Computed values

rhombohedral aluminium carbide, ε_biax = +0.5% in the (0001) plane; MACE-MPA-0 (machine-learned potential); V/N 12 Å³/atom; vs experiment: unstrained Al4C3 (R-3m): volume = 11.42 Å³/atom (diffraction)
hcp hafnium; r²SCAN; V/N 22 Å³/atom; vs experiment: volume = 22.38 Å³/atom (diffraction)